Simulation summary

[LDA] TiMoSi4 (space group P2/c), (001) surface, 8.9 Å film: electron work function = 4.82 eV
[r2SCAN] BiLa4Sb(100) (space group No. 107), slab thickness = 9.4 Å: electron work function = 2.84 eV
[PBEsol] CNZr2(11-20) (space group No. 166), slab thickness = 8.2 Å: electron work function = 3.13 eV
[r2SCAN] Cu, (0001) film, about 8 Å thick: electron work function = 4.84 eV
[PBEsol] α-titanium(0001), slab thickness = 9.2 Å: electron work function = 4.55 eV; vs experiment: work function 4.45 eV ((0001) face)
[revPBE] nickel, (10-10) thin film, about 9 Å thick, with platinum in place of the outermost nickel: electron work function = 5.30 eV
[PBEsol] O4RuW(100) (space group No. 65), slab thickness = 6.8 Å: electron work function = 5.64 eV
[PBE] HfReS2Te2(110) (space group No. 44), slab thickness = 15.8 Å: electron work function = 4.68 eV
[PBE] HfN5Ti4(001) (space group No. 71), slab thickness = 7.6 Å: electron work function = 3.01 eV
[PBE] WTe2, Sc substituting for W in a sheet, 1 in 12: electron work function = 4.65 eV
[PBE+D3(BJ)] SrCu2Sb2 (space group P4/nmm), (100) surface, 11.5 Å film: electron work function = 3.90 eV
[r2SCAN] AuCu3-type Sn3Y(111) (space group No. 221), slab thickness = 10.7 Å: electron work function = 3.91 eV
[PBE] HfN2Zr(11-20) (space group No. 187), slab thickness = 7.9 Å: electron work function = 3.82 eV
[PBE] strontium disilicide(001) (space group No. 212), slab thickness = 9.7 Å: electron work function = 3.57 eV
[r2SCAN] dhcp aluminium(10-10), slab thickness = 4.9 Å: electron work function = 4.17 eV; vs experiment: Al (phase not stated): work function 4.41 eV (one particular crystal face)
[rev-vdW-DF2] BaSr4(10-11) (space group No. 166), slab thickness = 10.9 Å (remark: doubtful): electron work function = 2.35 eV